Computed values

1. MoFeSi2 (space group P21, monoclinic), (001) slab, 9.4 Å film: PBEsol magnetic moment 0.3 μB per atom
2. ZnMgO2 (space group Amm2, orthorhombic), point defect N_O (next to 2 Mg and 3 Zn), under -0.5% of biaxial strain in the (10-10) plane, 1 in 16: WC calculated widest gap near the Fermi level 1.316 eV, calculated gap between filled and empty levels 0.000 eV; vs experimental value: ZnMgO2 (alloy, P63mc): band gap = 4.5 eV (film)
3. PbGeS3 (space group P21/c, monoclinic): rev-vdW-DF2 volume 25 Å³ per atom
4. ZrTiInC (space group P-6m2), neutral N interstitial, 32-atom cell, from the pure elements: PET-MAD-S 1.6 (machine-learned potential) formation energy -0.6 eV